27R-SiC was studied in PET-MAD-S 1.6 (machine-learned potential), where its volume equals 10.4 Å³ per atom. In the lab, SiC (R3m) shows a volume of 10.34 Å³/atom (27-layer polytype, diffraction).

Au4PbSnP4 in Amm2 was studied in DFT (PBE), where its longest distance from Pb to its first shell of neighbours equals 3.354 Å.

Pb6SnS7 in R-3 was studied in DFT (PBE), where its formation energy equals -0.62 eV per atom.

hexagonal close-packed Ni was studied in MEAM (force field), where its bulk modulus equals 187 GPa. Experimentally, Ni (fcc, Fm-3m) has a bulk modulus of 180 GPa.